* rhombohedral GeSb$_{2}$S$_{2}$Te$_{2}$ in R3m, No. 160, +1% (0001) biaxial strain: DFT (LDA) hole effective mass (harmonic mean over directions) 0.300 m0, elastic strain energy 1.453 meV per atom, average in-plane stress (σ$_{xx}$ + σ$_{yy}$)/2 (tensile > 0) 0.939 GPa
* trigonal W$_{3}$SnS$_{7}$Se in P3m1, No. 156: optB88-vdW (remark: doubtful: it includes the strain energy of another functional's geometry) enthalpy of formation -0.69 eV atom⁻¹
* rhombohedral Sc$_{6}$InN$_{7}$ in R-3m, No. 166: DFT (LDA) (remark: doubtful: it includes the strain energy of another functional's geometry) enthalpy of formation -2.05 eV atom⁻¹
* rhombohedral Be$_{3}$ZnSe$_{4}$ in R3m, No. 160: PBEsol0 calculated band-gap energy 3.66 eV
* orthorhombic AuSn$_{8}$Sb in C222, No. 21, under biaxial strain of -2.4% in the (001) plane, other dimensions fixed: DFT (PBE) elastic strain energy 10.34 meV per atom, average in-plane stress (σ$_{xx}$ + σ$_{yy}$)/2 (tensile > 0) -2.594 GPa
* trigonal Ti$_{3}$MoS$_{7}$Se in P3m1, No. 156, +2.4% [11-20] uniaxial strain: PBE+D3(BJ) mean lateral strain ε$_{lat}$ -0.625 %
* cubic Ba$_{2}$ZrTiO$_{6}$ in Fm-3m, No. 225: DFT (PBEsol) atomic volume 13.6 Å3/atom
* InGa3Se3S in P3m1, +3% shear strain between [11-20] and [0001]: PBE0@PBE calculated band-gap energy 1.95 eV
* orthorhombic SnCN$_{2}$H$_{5}$Br$_{3}$ in Amm2, No. 38: PBE+D3 atomic volume 17.7 Å3/atom
* cubic yttrium fluoride in Pm-3m, No. 221: DFT (r2SCAN) VRH shear modulus G 30.07 GPa, Young's modulus E in the Hill approximation 79.86 GPa, elastic tensor component C$_{11}$ 208.7 GPa, elastic tensor component C$_{12}$ 11.67 GPa, elastic tensor component C$_{44}$ 9.57 GPa
* baddeleyite (zirconia): HSE06@PBE calculated band-gap energy 5.58 eV [measured: band gap = 5.5 eV]
* SnHg2Se2Te in P3m1: PET-OMat-S (machine-learned potential) (remark: doubtful: it includes the strain energy of another functional's geometry) enthalpy of formation -0.14 eV atom⁻¹
* AlSb in F-43m: rSCAN atomic volume 29.3 Å3/atom [measured: volume = 28.86 Å³/atom (diffraction)]
* indium(I) chloride, atomically thin sheet: HSE06@PBE E$_{vac}$ − E$_{VBM}$ 5.76 eV
* orthorhombic boron nitride in Fmm2, No. 42, +1.5% (010) biaxial strain: GFN1-xTB (tight binding) (remark: without LO-TO splitting) highest Γ-point phonon frequency 1168 cm^-1 [measured: unstrained BN (hexagonal, P63/mmc): highest zone-centre phonon = 1370 cm⁻¹ (Lorentz oscillator parameters from literature infrared data)]
* K4SbTaO6 in P3: SevenNet-l3i5+D3(BJ) (machine-learned potential) elastic tensor component C$_{44}$ 6.14 GPa, Poisson's ratio ν$_{H}$ in the Hill approximation 0.323